compound, space group, case, functional, remark, result, expt.
TaAl₂, Cmmm, -, HSE06 hybrid DFT, -, volume 16.0 Å³/atom, -
NaLi₂N₉, C2/m, -, HSE06+BSE, -, binding energy of the lowest direct exciton 3.072 eV, -
Hf2TlN, P63/mmc, -, DFT (PBEsol), -, energy of formation -1.03 eV/atom, -
Ag₂FeSnS₄, Fmm2, -, BEEF-vdW, -, volume 23.8 Å³/atom, Ag2FeSnS4 (I-42m): volume = 22.57 Å³/atom (diffraction)
cubic zinc peroxide, -, -, r2SCAN meta-GGA, -, volume 9.7 Å³/atom, -
Pb₃GeSe₄, P4/mmm, using the Pb₃SnSe₄ cell parameters, GFN1-xTB (tight binding), -, lowest optical phonon at the zone centre (negative if imaginary) -222.2 cm⁻¹, -
W₂GaC, R3m, (0001)-plane biaxial strain: +2.4%, HSE06 hybrid DFT, -, theoretical band gap 0.00 eV, -
NaLiCdO2, C2/m, "+2.25% biaxial strain in the (001) plane, other dimensions held", MACE-MPA-0 (machine-learned potential), without LO-TO splitting, top optical phonon 505 cm-1, -
TiNbPd4, Cmmm, -, PBEsol+DMFT, -, largest lasting moment of a d shell in the paramagnet 0.126 μB; largest instantaneous moment of a d shell 1.726 μB; mass enhancement of the quasiparticles 1.117, -
MoRh2, Cmcm, on the lattice of MoPd2, WC, -, density of states within about 0.2 eV of the Fermi level 0.991 states/eV per atom, -
Si₂CN₄, Aea2, "ε_[100] = +2.4%, uniaxial", DFT (PBEsol), -, "energy relative to the unstrained cell 3.205 meV/atom; uniaxial stress, positive in tension 3.260 GPa", -
SrW₂O₆, C2/m, "biaxially strained by -1.5% in the (001) plane, cell otherwise fixed", HSE06 hybrid DFT, -, mean distance to the nearest neighbour 1.953 Å; shortest distance from O to its first shell of neighbours 1.866 Å; longest distance from O to its first shell of neighbours 2.081 Å, -
TaMo₆, R3̄m, -, DFT (PBEsol), -, density of states within about 0.2 eV of the Fermi level 0.505 states/eV per atom; shear modulus (Hill average) 124.0 GPa; Young's modulus (Hill average) 322.7 GPa; elastic constant C11 429.2 GPa; elastic constant C12 180.9 GPa; elastic constant C13 202.6 GPa, -
tantalum phosphide (TaP), R3m, -, DFT (PBEsol), -, resistivity from phonons at 300 K (in the basal plane) 53.66 μΩ cm; resistivity from phonons at 300 K (along c) 133.8 μΩ cm; electron-phonon coupling constant λ 0.865; electrons' mean free path at 300 K 2.347 nm, "TaP (I41md): resistivity = 77.98 μΩ cm (single crystal, in the basal plane, 300 K, dc transport in a PPMS)"
AgInSnS₄, I4̄, -, r2SCAN meta-GGA, -, hole mass (harmonic mean over directions) 0.715 m_e, -
ZnRh₂NiC, P4/mmm, -, HSE06 hybrid DFT, -, energy of formation -0.24 eV/atom, -
In₂GaAs₂Sb, P3m1, -, DFT-LDA, -, density of states within about 0.2 eV of the Fermi level 0.067 states/eV per atom, -
SrAuSb, P-6m2, -1.6% uniaxial strain along [11-20], MACE-MPA-0 (machine-learned potential), without LO-TO splitting, top optical phonon 150 cm-1, -
Ta₃Ru, P4/mmm, -, r2SCAN+SOC, -, density of states within about 0.2 eV of the Fermi level 0.381 states/eV per atom; mean Fermi velocity 5.969 10⁵ m/s, -
Zn3SO2, Pm, -, r2SCAN meta-GGA, -, theoretical band gap 0.77 eV, -
NiRhF₆, R3̄, (0001)-plane biaxial strain: -2.4%, DFT-LDA, -, net moment 0.31 μB/atom, -
ScAgZnAl, F4̄3m, -, rSCAN, -, density of states within about 0.2 eV of the Fermi level 0.285 states/eV per atom; mean Fermi velocity 8.438 10⁵ m/s, -
BaCuInSi₂, I4̄m2, -, PET-OMat-S (machine-learned potential), -, lowest optical phonon at the zone centre (negative if imaginary) 41.98 cm⁻¹, -
TiCo₂Al₂, I4/mmm, pressure: 6 GPa, r2SCAN meta-GGA, doubtful; without LO-TO splitting, top optical phonon 350 cm-1, -